Simulation summary

Crystal; Space group; System; expt.; Theory; Remark; Cell volume per atom [Å3/atom]
Cd3HgTe4 (cadmium mercury telluride); Fmm2, #42; uniaxial strain ε = +0.75% along [110]; -; Stillinger-Weber (force field); -; 34.0
ZnAl2O4 spinel; Fd-3m; -; volume = 9.46 Å³/atom (diffraction); rigid-ion Morse (force field); -; 9.3
NiAg2CuO4 (nickel silver copper oxide); P2/m, #10; -; -; r2SCAN; -; 11.5
Li2PtH6; Fm-3m; -; -; r2SCAN; -; 8.2
Lu3CuGeS7; P63; at 2.5 GPa; -; HSE06; -; 19.0
C15 HfCo2; Fd-3m, #227; -; volume = 13.68 Å³/atom (diffraction); LDA; -; 12.6
Nb2HfTaC2N2; C2/m, #12; -; -; SevenNet-0 (machine-learned potential); -; 11.4
HfTi2MoC2N2; C2, #5; Imm2-type ordering; -; PBEsol; -; 10.3
Ta-W-Co-Ni compound TaWCo3Ni3; Amm2, #38; -; -; EAM (force field); -; 12.1
palladium sulfide (PdS); P63/mmc, #194; -; PdS (P42/m): volume = 17.08 Å³/atom (diffraction); r2SCAN; -; 16.3
Ti-W-Al compound Ti2WAl2; C2/m, #12; +2.4% isotropic strain within the (001) plane; -; HSE06; -; 16.5
copper indium telluride (CuInTe2); Pmn21, #31; -1.5% isotropic strain within the (001) plane; unstrained CuInTe2 (I-42d): volume = 29.33 Å³/atom (diffraction); PBEsol; -; 29.3
Pd-Ni-Cu-Sn compound PdNiCuSn; Pmmm, #47; -; -; r2SCAN; -; 14.2
CsZnCoH6 (cesium zinc cobalt hydride); P312, #149; at 3 GPa; -; MACE-MPA-0 (machine-learned potential); -; 11.7
Mg2Cd2TeSe3; Cm, #8; -; -; PBEsol; -; 28.6
Mg3RuPd2InGa2; Amm2, #38; -; -; HISS; -; 16.9
Pd8Ga6SnGe (palladium gallium tin germanide); R3, #146; +1% isotropic strain within the (0001) plane; -; r2SCAN; -; 15.5
La2Cd2Ge (lanthanum cadmium germanide); Cmcm, #63; uniaxial strain ε = -0.75% along [100]; -; PBEsol; -; 27.2
CuCoRhF6 (copper cobalt rhodium fluoride); P312, #149; -; -; AM05+U; -; 12.1
Cs3FeO4 (cesium iron oxide); I4/mmm, #139; -; -; PBEsol; -; 22.1
C6H8N8O8; C2/m, #12; at 3 GPa; C6H8N8O8 (C2/m) at ambient pressure: volume = 9.69 Å³/atom (294 K, diffraction); rVV10; -; 8.6
rhombohedral sulfur; -; +2.25% isotropic strain within the (0001) plane; unstrained S (R-3): volume = 24.10 Å³/atom (diffraction); PET-OMAD-S+D3(BJ) (machine-learned potential); doubtful: it relaxed to a cell whose proportions differ from the given one's by over 8%; 20.5
PbHg3S2Se2; Pmm2, #25; Aem2-type ordering; -; PET-OMAD-S (machine-learned potential); -; 29.1
Nb3Si5C8; P3m1; at 4 GPa; -; r2SCAN; -; 11.6